Simulation summary

| Formula | Symmetry | System | Functional | Cell volume per atom [Å³ per atom] | measured |
|---|---|---|---|---|---|
| Au2Pb | Fd-3m | +2% biaxial strain in the (001) plane | revPBE | 23.2 | unstrained Au2Pb (Fd-3m): volume = 20.75 Å³/atom (diffraction) |
| Sc2GaN3 | P-3m1 | - | PET-OMAD-S (machine-learned potential) | 10.6 | - |
| CuAu-ordered GaAs0.5Sb0.5 | P-4m2 | -1% [001] uniaxial strain | GGA-PBE | 26.8 | - |
| CoAgCu | Imm2 | at 6 GPa | EAM (force field) | 13.1 | - |